First-principles data

1. monoclinic AlNbO4 (space group C2/m), +1.5% uniaxial strain along [010]: DFT (PBEsol) (remark: doubtful) direction-averaged hole mass mh (harmonic mean) 2.943 m₀
2. MgCd2S3 (space group P3m1): DFT (PBEsol) direction-averaged hole mass mh (harmonic mean) 0.395 m₀
3. PNO (space group Cc): WC direction-averaged hole mass mh (harmonic mean) 1.360 m₀
4. In₂Zn₅S₈ (space group I4̄m2, No. 119), +1.6% strain applied along the [110] axis: DFT (r2SCAN) direction-averaged hole mass mh (harmonic mean) 0.556 m₀
5. NaLaHf2O6 (space group R3): hybrid DFT (HSE06) (remark: doubtful) direction-averaged hole mass mh (harmonic mean) 4.264 m₀
6. Sn₂GeSi₅ (space group Amm2, No. 38): DFT (r2SCAN) direction-averaged hole mass mh (harmonic mean) 0.146 m₀
7. Rb₂TeCl₄Br₂ (space group I4/mmm, No. 139): DFT (PBEsol) direction-averaged hole mass mh (harmonic mean) 1.260 m₀
8. C₅H₃I₂N (space group Fmm2, No. 42), at 3 GPa: DFT (LDA) (remark: doubtful) direction-averaged hole mass mh (harmonic mean) 0.691 m₀
9. Ca2LaCuSe4 (space group Cmmm): hybrid DFT (HSE06) (remark: doubtful) direction-averaged hole mass mh (harmonic mean) 0.500 m₀
10. AlPSSe₃ (space group P1, No. 1): HISS+SOC (remark: doubtful) direction-averaged hole mass mh (harmonic mean) 1.023 m₀
11. C₂₆H₂₆Br₂N₂O₃ (space group P1̄, No. 2): PBEsol+D3(BJ) (remark: doubtful) direction-averaged hole mass mh (harmonic mean) 2.142 m₀
12. C6H2B2Cl2Se4 (space group P-1), -1% biaxial strain in the (001) plane: rVV10 (remark: doubtful) direction-averaged hole mass mh (harmonic mean) 2.578 m₀
13. Al2SiO5 (space group Pnnm): DFT (r2SCAN) direction-averaged hole mass mh (harmonic mean) 3.190 m₀, median of the optical transition energies 14.00 eV
14. V₂CaO₆ (space group C2/m, No. 12), -1.5% strain applied along the [010] axis: DFT (PBEsol) (remark: doubtful) direction-averaged hole mass mh (harmonic mean) 7.323 m₀
15. CdAgSbS₄ (space group C2, No. 5), C2 ordering: DFT (r2SCAN) direction-averaged hole mass mh (harmonic mean) 1.869 m₀, ΔE vs. I4̄ order 160.7 meV per atom
16. Hf2Zr2S7Se (space group P3m1): rev-vdW-DF2 direction-averaged hole mass mh (harmonic mean) 0.299 m₀
17. ScO₂ (space group C2/m, No. 12), (001) in-plane biaxial strain of -2.4%: DFT (PBEsol) (remark: doubtful) direction-averaged hole mass mh (harmonic mean) 2.227 m₀
18. C8H14O6Se2 (space group P-1): r²SCAN+D3(BJ) (remark: doubtful) direction-averaged hole mass mh (harmonic mean) 3.896 m₀
19. Cd₄Te₃Se (space group P4̄3m, No. 215), (001) in-plane biaxial strain of -1.6%: DFT (r2SCAN) direction-averaged hole mass mh (harmonic mean) 0.207 m₀, E_strained − E_unstrained 2.473 meV per atom, mean in-plane stress (negative in compression) -0.682 GPa
20. ZnYAsO (space group P4/nmm, No. 129): DFT (r2SCAN) direction-averaged hole mass mh (harmonic mean) 0.372 m₀
21. CsMnSb (space group P4/nmm), on the lattice of RbMnSb: SCAN direction-averaged hole mass mh (harmonic mean) 0.688 m₀, maximum site-projected spin moment 4.192 Bohr magnetons [expt.: unstrained CsMnSb (P4/nmm): ordered moment 4.31 μB (powder, for Mn, 10 K, neutron diffraction)]
22. Al₃In₂AsP₄ (space group R3m, No. 160): DFT (r2SCAN) direction-averaged hole mass mh (harmonic mean) 0.297 m₀
23. Na₆AsPS₈ (space group Pm, No. 6), +2% [001] uniaxial strain, lateral dimensions fixed: r²SCAN+rVV10 (remark: doubtful) direction-averaged hole mass mh (harmonic mean) 4.847 m₀
24. InCs₂H₅ (space group P4/mmm, No. 123), -1% strain applied along the [110] axis: DFT (PBEsol) direction-averaged hole mass mh (harmonic mean) 0.661 m₀, E_strained − E_unstrained 0.170 meV per atom, uniaxial stress (+ tensile, − compressive) -0.156 GPa